Simulation summary

Compound & Space group & System & Theory & Remark & Result & experiment \\
\hline
wurtzite GaN & P63mc & - & vdW-DF-cx & - & volume 11.7 Å³/atom & volume 11.52 Å³/atom (diffraction) \\
ordered Cd$_{0.5}$Zn$_{0.5}$S$_{0.5}$Se$_{0.5}$ & No. 26 & neutral Zn vacancy, 32-atom cell & DFT-PBEsol & doubtful: the moment doesn't fit the electron count, so bands are partly filled on this k-mesh & net spin moment of the cell 0.524 μB; largest spin moment on one atom 0.057 μB & - \\
NiMg$_3$C$_4$ & No. 71 & (0 1 0) slab, 4.3 Å film & DFT-PBEsol & - & ionization energy 4.00 eV & - \\
PtTiSi$_2$ & No. 26 & (0 1 0) slab, 6.6 Å film & PET-OMat-S (machine-learned potential) & - & surface energy 1.52 J/m2 & - \\
wurtzite SiC & - & (10$\bar{1}$0) slab, 13.3 Å film, hydrogen-capped & DFT-r2SCAN & - & electron affinity 2.11 eV & - \\
Ge$_6$SiC & No. 156 & Mn incorporated on the Si sublattice, 1 in 4 & DFT-r2SCAN & - & density of states within about 0.4 eV of the Fermi level 0.129 states/eV per atom; spin polarisation near the Fermi level 29.75 %; net spin moment of the cell 3.503 μB; largest spin moment on one atom 3.494 μB & - \\
GeSiO4 & Cmmm & Al substituting for Si, 1 in 8 & PET-MAD-S 1.6 (machine-learned potential) & - & substitution energy 0.58 eV & - \\
ordered Sn$_{0.5}$Ge$_{0.5}$ & No. 186 & - & r²SCAN+D3(BJ) & - & calculated band gap 0.00 eV & - \\